| Formula | Symmetry | Theory | Remark | Result | measured |
|---|---|---|---|---|---|
| B3CrTa4 | I4/mcm, no. 140 | r²SCAN | - | energy relative to competing phases 25 meV per atom; density of states at the Fermi level 0.29 per eV per atom | - |
| CsKSe | Imma, no. 74 | PBE | - | V/N 61.9 Å3/atom | - |
| MnO8P2Sr | P-3, no. 147 | r²SCAN+U | - | formation energy per atom -2.60 eV atom⁻¹ | - |
| anyuiite (AuPb2) | - | r²SCAN | - | modulus of rigidity (G) 11 GPa; tensile modulus 32 GPa | - |
| Cl7GaV2 | R-3, no. 148 | r²SCAN+rVV10 | - | V/N 23.6 Å3/atom | - |
| Na9NbO16Sm6 | P2, no. 3 | HSE06 | 4f moments left out | total magnetic moment per atom 0.00 Bohr magnetons per atom | - |
| Ni2ScSi2Ti | Pmn21, no. 31 | r²SCAN | - | formation energy per atom -0.84 eV atom⁻¹ | - |
| BF4Rb | F-43m, no. 216 | r²SCAN | - | V/N 16.6 Å3/atom | BF4Rb (Pnma): volume 15.61 Å³/atom (diffraction) |